Simulation summary

r2SCANh gives Sn6Ge16IrTaO48 in P1 a mean atomic volume of 13.1 A^3/atom.
r2SCAN gives Ga$_{2}$NiPaRh in P4/nmm a mean atomic volume of 16.6 A^3/atom.
HSE06+D3 predicts that TlBi2B5O12 in Pnma has a mean atomic volume of 11.9 A^3/atom.
r2SCAN gives Au$_{3}$Co$_{2}$Nb$_{3}$ in Pmma a mean atomic volume of 15.9 A^3/atom.
r2SCAN predicts that BrMg$_{2}$P in Pna2$_{1}$ has a mean atomic volume of 27.0 A^3/atom.
r2SCAN gives AuNTh in P4/nmm a mean atomic volume of 20.3 A^3/atom.
r2SCAN+rVV10 predicts that Mo$_{2}$Te$_{6}$W in Cmcm has a mean atomic volume of 25.7 A^3/atom.
r2SCAN+rVV10 predicts that K$_{3}$NaSeSn$_{2}$ in Fd$\bar{3}$m has a mean atomic volume of 37.5 A^3/atom.
r2SCAN+rVV10 gives BiO$_{7}$SbSe in R$\bar{3}$ a mean atomic volume of 14.3 A^3/atom.
r2SCAN gives BaSe$_{2}$Sr$_{3}$Te$_{2}$ in R$\bar{3}$m a mean atomic volume of 35.7 A^3/atom.
r2SCAN gives ZnGaPS in Pmn21 a mean atomic volume of 20.0 A^3/atom.
r2SCAN gives Hf$_{3}$NSi$_{3}$TaV in P$\bar{3}$1m a mean atomic volume of 14.8 A^3/atom.
PBEsol predicts that IrLaO$_{6}$Rb$_{3}$ in R$\bar{3}$c has a mean atomic volume of 18.3 A^3/atom.
r2SCAN predicts that Cu$_{28}$Ga$_{11}$Zn$_{12}$ in R3m has a mean atomic volume of 12.9 A^3/atom.
r2SCAN predicts that V2Ag2C in P-3m1 has a mean atomic volume of 13.5 A^3/atom.
r2SCAN gives Rh$_{2}$SbScTeTi in P$\bar{4}$m2 a mean atomic volume of 19.8 A^3/atom.
r2SCAN predicts that HfO$_{4}$Zr in P2$_{1}$/c has a mean atomic volume of 12.7 A^3/atom.
r2SCAN gives CoNi$_{7}$ in P2$_{1}$/m a mean atomic volume of 10.6 A^3/atom.
r2SCAN+rVV10 gives BaCaN in F-43m a mean atomic volume of 27.9 A^3/atom.
r2SCAN gives FeMgO$_{12}$Ta$_{4}$ in Cmmm a mean atomic volume of 11.5 A^3/atom.
r2SCAN+rVV10 gives Te2S in C2 a mean atomic volume of 29.9 A^3/atom.
r2SCAN gives AlCu$_{8}$GdMg$_{3}$Se$_{12}$Si$_{3}$Te$_{4}$ in Pm a mean atomic volume of 23.6 A^3/atom.
r2SCAN+D4 gives Ta$_{2}$Te$_{3}$ in C2/m a mean atomic volume of 26.8 A^3/atom. Experimentally, Ta2Te3 (C2/m) has a volume of 25.83 Å³/atom (diffraction).
HSEsol predicts that β-HgS has a mean atomic volume of 25.0 A^3/atom. As measured, it has a volume of 25.05 Å³/atom (diffraction).
r2SCAN predicts that Ni$_{2}$TiZr$_{2}$ in Pnnm has a mean atomic volume of 16.8 A^3/atom.
r2SCAN+U gives Sr2Ca3V3O13 in P-3 a mean atomic volume of 14.1 A^3/atom.
r2SCAN gives Ni$_{9}$Si in P$\bar{1}$ a mean atomic volume of 10.5 A^3/atom.
HSE06 gives O$_{4}$RuS in Cmcm a mean atomic volume of 11.3 A^3/atom.
r2SCAN predicts that HgVW in Pbcm has a mean atomic volume of 17.2 A^3/atom.
r2SCAN gives Ce$_{2}$O$_{2}$Sr in I4/mmm a mean atomic volume of 31.7 A^3/atom.
r2SCAN predicts that Ge$_{2}$RhY in Cmcm has a mean atomic volume of 19.1 A^3/atom.
r2SCAN+rVV10 gives InLiMg$_{4}$O$_{6}$ in P4/nmm a mean atomic volume of 9.7 A^3/atom.